rev-vdW-DF2 gives copper indium telluride (space group No. 6) a formation energy from the elements of -0.1 eV/atom. Experimentally, CuInTe2 (I-42d) has a formation enthalpy of -107.1 kJ/mol.
DFT-LDA predicts that the Ti-Fe-Al compound TiFe2Al (space group No. 123) (-2.25% biaxial strain in the (100) plane) has a calculated electronic band gap of 0.0 eV.
DFT-LDA gives ordered Hg0.25Zn0.75S (space group No. 38) (Imm2 order) (remark: doubtful: it includes the strain energy of another functional's geometry) an energy relative to the P-43m ordering of 9.152 meV atom⁻¹.
r2SCANh gives manganese sulfide (space group No. 136) (at 10 GPa) a largest single-site spin moment (m_max) of 3.717 μ_B. Measurements on MnS (α, Fm-3m) at ambient pressure find an ordered moment of 5 μB (for Mn, 4.2 K).
r2SCAN meta-GGA predicts that CaNbB4 (calcium niobium boride) (space group No. 191) has a lowest q = 0 optical phonon frequency ν_opt (minus sign if imaginary) of 207.0 cm-1.
DFT (PBEsol) gives rock salt indium monoselenide (space group No. 225) (at 1.5 GPa) a calculated electronic band gap of 0.0 eV. In experiments on InSe (rhombohedral, R3m) at ambient pressure, the band gap is 1.32 eV (indirect).
B3LYP predicts that Ag2CdSiS2Se2 (space group No. 5) (+1.6% uniaxial strain along [010]) has a calculated minimum vertical band gap of 2.115 eV.
DFT-LDA predicts that galena (lead sulfide) (space group No. 225) has a volume of 24 Å³/atom. Experimentally, it has a volume of 26.06 Å³/atom (250 K, diffraction).
HSE06 hybrid DFT gives Mg2Be3SSe4 (space group No. 160) a calculated electronic band gap of 3.3 eV.
r2SCAN meta-GGA predicts that the Mo-Au compound MoAu4 (space group No. 12) (on the lattice of CrAu4) has a net magnetic moment μ of 0.0 Bohr magnetons per atom.
r2SCAN meta-GGA gives the Ti-Ru-Ir-Al compound Ti3Ru4Ir2Al3 (space group No. 164) (remark: doubtful: the average over energy may be far from the value at the Fermi level itself, and can even change the other way) a density of states within about 0.4 eV of the Fermi energy of 0.479 states/eV per atom.
r2SCAN meta-GGA predicts that Ti4FeRh (space group P4/mmm) has a lattice parameter a of 3.018 Å, a unit-cell parameter c of 9.674 Å, a theoretical density of 6.598 g/cm³ and a mean nearest-neighbour (NN) spacing of 2.620 Å.
HSE06 hybrid DFT gives Hf2ZrNi4Si4 (space group Immm) (+2% uniaxial strain along [001]) a volume of 14 Å³/atom.
r2SCAN+D3(BJ) gives CH4N2O (space group No. 18) (at 1 GPa) (remark: without LO-TO splitting) a maximum zone-center phonon frequency (no LO-TO splitting) of 3612 cm-1.
AM05 gives the Mn-Co-Pb compound Mn2CoPb3 (space group No. 65) (remark: doubtful: it includes the strain energy of another functional's geometry) a formation energy from the elements of 0.4 eV/atom.
HSE06 hybrid DFT predicts that YTaN2O (space group No. 26) (at 20 GPa) has a theoretical density of 9.110 g/cm³, a mean nearest-neighbour (NN) spacing of 2.004 Å, a minimum first-shell distance around N of 1.904 Å, a longest N bond length in the first coordination shell of 2.000 Å and a volume change of -11.66 %.